Computed values

PET-MAD-S 1.6 (machine-learned potential) run on Hf2MoAg in No. 123 finished: average volume per atom = 19.0 Å³/atom
PET-MAD-S 1.6+D3(BJ) (machine-learned potential) run on layered LiRhO2 finished: average volume per atom = 9.2 Å³/atom
r2SCAN+SOC run on Ti3TaGa2N2 in P3m1 finished: average volume per atom = 13.1 Å³/atom
optB88-vdW run on Au2MgSiO4 in No. 12 finished: average volume per atom = 11.5 Å³/atom
SevenNet-l3i5 (machine-learned potential) run on SrBaTi2N4 in No. 99 finished: average volume per atom = 15.5 Å³/atom
DFT-PBEsol run on InAl3As4 in I-42m (remark: doubtful: two programs disagree under PBEsol) finished: average volume per atom = 24.0 Å³/atom
DFT-PBEsol run on CsRbK2I4 in P2/m finished: average volume per atom = 47.4 Å³/atom
DFT (r2SCAN) run on WFe2Ni in P4/mmm finished: average volume per atom = 11.9 Å³/atom
DFT (r2SCAN) run on V2WTa2 in R-3m finished: average volume per atom = 15.7 Å³/atom
DFT (LDA) run on HfFeIrAl in No. 216 finished: average volume per atom = 14.0 Å³/atom
MACE-MPA-0 (machine-learned potential) run on SrO2 in No. 71 finished: average volume per atom = 15.7 Å³/atom; vs lab value: SrO2 (I4/mmm): volume = 13.76 Å³/atom (diffraction)
DFT-PBEsol run on LiCuSc2Se4 in No. 121 finished: average volume per atom = 24.5 Å³/atom